We ran HSE06 on Ag2SnF7 in C2/c and found that its calculated Eg^dir is 0.84 eV and its calculated electronic band gap Eg with SOC included is 0.73 eV.
We ran HSE06 on the potassium silver fluoride KAgF3 in Pnma, no. 62 and found that its calculated Eg^dir is 2.09 eV.
When the silver nickel rhodium fluoride Ag2NiRhF8 in P2/m, no. 10 is calculated with HSE06, the calculated Eg^dir is 0.22 eV.
When InPO4 in C222_1, no. 20 is calculated with HSE06, the calculated Eg^dir is 5.19 eV and the calculated electronic band gap Eg with SOC included is 4.79 eV. As measured, InPO4 (orthorhombic, Cmcm) has a band gap of 4.5 eV.
When Ag3TeI in R3 is calculated with HSE06, the calculated Eg^dir is 1.64 eV, the calculated electronic band gap Eg with SOC included is 1.36 eV and the calculated direct gap Eg,dir with spin-orbit coupling included is 1.39 eV.
When C24H18CuN8O2 in P-1, no. 2 is calculated with HSE06, the calculated Eg^dir is 2.70 eV.
We ran r2SCAN on Na2In(CO3)(PO4) in P21/m and found that its calculated Eg^dir is 3.69 eV.
When AgCuS in Fddd is calculated with HSE06, the calculated Eg^dir is 1.99 eV and the calculated electronic band gap Eg with SOC included is 1.10 eV. As measured, AgCuS (room-temperature orthorhombic (beta), Cmc21) has a band gap of 0.9 eV (optical diffuse reflectance).
We ran HSE06 on ordered AlSeI0.5Cl0.5 in Cm, no. 8 and found that its calculated Eg^dir is 2.82 eV, its calculated electronic band gap Eg with SOC included is 2.71 eV and its calculated direct gap Eg,dir with spin-orbit coupling included is 2.71 eV.
When Se2Br in C2/m is calculated with r²SCAN+rVV10, the calculated Eg^dir is 1.10 eV.
When the magnesium chromium tantalum oxide Mg2CrTa2O8 in P-1, no. 2 is calculated with HSE06, the calculated Eg^dir is 2.84 eV and the calculated electronic band gap Eg with SOC included is 2.81 eV.
We ran HSE06 on C13H13N3O2 in P21 and found that its calculated Eg^dir is 2.81 eV and its calculated electronic band gap Eg with SOC included is 2.81 eV.
We ran HSE06 on the potassium protactinium plutonium telluride K3PaPu2Te6 in C2/m, no. 12 and found that its calculated Eg^dir is 0.46 eV.
We ran GW (G0W0@r²SCAN) on TiBa2OF6 in Cc, no. 9 and found that its calculated Eg^dir is 7.16 eV, its Z_VBM is 0.78, its CBM quasiparticle weight Z is 0.76, its calculated electronic band gap Eg with SOC included is 7.16 eV and its calculated direct gap Eg,dir with spin-orbit coupling included is 7.16 eV.
When the americium vanadium oxide Am2VO4 in I4/mmm, no. 139 is calculated with HSE06, the calculated Eg^dir is 0.69 eV.
When NaAg(NO2)2 in Fdd2 is calculated with HSE06, the calculated Eg^dir is 3.93 eV and the calculated electronic band gap Eg with SOC included is 3.76 eV.